DFT results

Crystal & Symmetry & Theory & Result & experiment \\
\hline
zinc-blende beryllium sulphide & - & HSEsol & atomic volume 14.1 Å³/atom & - \\
wurtzite BeO & P63mc & vdW-DF2 & lattice parameter along the a axis 2.735 Å; cell length c 4.450 Å & a = 2.698, c = 4.377 Å (alpha, 298 K) \\
cubic silicon diarsenide & - & revPBE+D3 & lattice parameter along the a axis 5.958 Å & a = 6.023 Å (diffraction) \\
AgSbO3 & Fd-3m & r2SCAN0 & E_form -1.18 eV per atom & - \\
tetragonal CsPb₂Br₅ & - & BLYP & C33 10.0 GPa; C44 3.2 GPa; C66 9.0 GPa & - \\
diopside (calcium magnesium metasilicate) & No. 15 & r2SCAN+D3 & compression modulus 121 GPa & bulk modulus 108 GPa (diopside, Reuss average from single-crystal elastic constants) \\
calcium tungsten oxide & No. 88 & revPBE+D3 & high-frequency relative permittivity 3.76 & electronic permittivity 3.5 (single crystal, along c) \\
ReB4 & P63/mmc & RPBE & G (polycrystalline average) 217 GPa; Young's modulus (isotropic average) 524 GPa; Poisson coefficient ν in the isotropic approximation 0.209; C11 550 GPa; C12 119 GPa; C13 117 GPa & - \\
rock-salt LaN & Fm-3m & RPBE & E_form -1.14 eV per atom & formation enthalpy -72 kcal/mol (NaCl type) \\
Nb2C & Pnma & DFT (r2SCAN) & cell length c 4.978 Å & - \\
1T-titanium(IV) sulfide & - & DFT (r2SCAN) & E_form -1.50 eV per atom & formation enthalpy -407 kJ/mol (powder, thermochemical tables of Kubaschewski et al.) \\
rutile chromium dioxide & - & BEEF-vdW & atomic volume 9.8 Å³/atom & volume 9.50 Å³/atom (diffraction) \\